Ni3Fe2TiO8 (nickel iron titanium oxide) (space group P4332)
functional: derived from a Pourbaix diagram (r2SCAN+U, with tabulated energies of ions and oxides)
largest thermodynamic driving force for aqueous decomposition at pH 14 over the 0.6 to 1.5 V potential window, normalized per Ni atom: 0.32 eV

Ni3Fe3O8 (nickel iron oxide) (space group R-3m)
functional: derived from a Pourbaix diagram (r2SCAN+U, with tabulated energies of ions and oxides)
largest thermodynamic driving force for aqueous decomposition at pH 14 over the 0.6 to 1.5 V potential window, normalized per Ni atom: 0.26 eV